Computed values

AlBN2 (R3m), under biaxial strain of +1.6% in the (0001) plane by SevenNet-0 (machine-learned potential) -> volume 8.4 Å³ per atom
zinc-blende BP (F-43m) by PBEsol+D3(BJ) -> volume 11.3 Å³ per atom; vs observed: volume = 11.68 Å³/atom (diffraction)